DFT results

CoIr2NiSi4 [Pm, No. 6], -1% biaxial strain in the (001) plane; DFT (PBEsol); electronic DOS in a window of about ±0.2 eV centered on the Fermi energy: 0.297 states/eV per atom
L10 PtMn, +1% biaxial strain in the (110) plane, other dimensions held; DFT (PBEsol) (remark: not the ground state); electronic DOS in a window of about ±0.2 eV centered on the Fermi energy: 0.568 states/eV per atom; mean Fermi speed: 5.081 10⁵ m/s; near-EF spin polarization: -9.38 %; largest local magnetic moment (spin contribution): 3.664 Bohr magnetons; E(ε) − E(0): 3.298 meV atom⁻¹; average of the two in-plane principal stresses (tension taken as positive): 3.965 GPa [expt.: unstrained PtMn (P4/mmm): ordered moment = 4.3 μB (powder, for Mn, 295 K, neutron diffraction)]
CuInO2 [P4mm, No. 99], at 16 GPa; TPSS; electronic DOS in a window of about ±0.2 eV centered on the Fermi energy: 0.255 states/eV per atom; mean Fermi speed: 6.330 10⁵ m/s
Be [P63/mmc]; r²SCAN+D3(BJ); electronic DOS in a window of about ±0.2 eV centered on the Fermi energy: 0.055 states/eV per atom; shear modulus (VRH average): 174.3 GPa; E_Hill: 361.0 GPa; elastic stiffness coefficient c11: 344.6 GPa; elastic stiffness coefficient c12: 29.98 GPa; elastic stiffness coefficient c13: 0.58 GPa [expt.: shear modulus = 150 GPa (polycrystal), Young's modulus = 300 GPa (hcp, 293 K), C11 = 292.3 GPa (hcp, single crystal, 298 K), C12 = 27.6 GPa (hexagonal, single crystal, 75 K), C13 = 14 GPa (single crystal, 300 K)]